Computed values

Cr1 Ge3 La1 [P63/mmc, no. 194] / SCAN (remark: doubtful) / volume: 18.9 Å³/atom; vs experiment: volume = 19.20 Å³/atom (295 K, diffraction)
Ir1 Rh1 [P4/mmm, no. 123] / DFT (LDA) / density of states within about 0.2 eV of the Fermi level: 1.177 states/eV per atom / mean Fermi velocity: 5.873 10⁵ m/s
Al2 Ni1 Pt1 [P21, no. 4], +1.6% biaxial strain in (010), no Poisson relaxation / DFT-PBEsol / mean distance to the nearest neighbour: 2.482 Å / shortest distance from Pt to its first shell of neighbours: 2.512 Å / longest distance from Pt to its first shell of neighbours: 2.990 Å
SnGeS2TeSe, sheet / DFT-PBE (remark: doubtful) / density of states within about 0.2 eV of the Fermi level: 0.212 states/eV per atom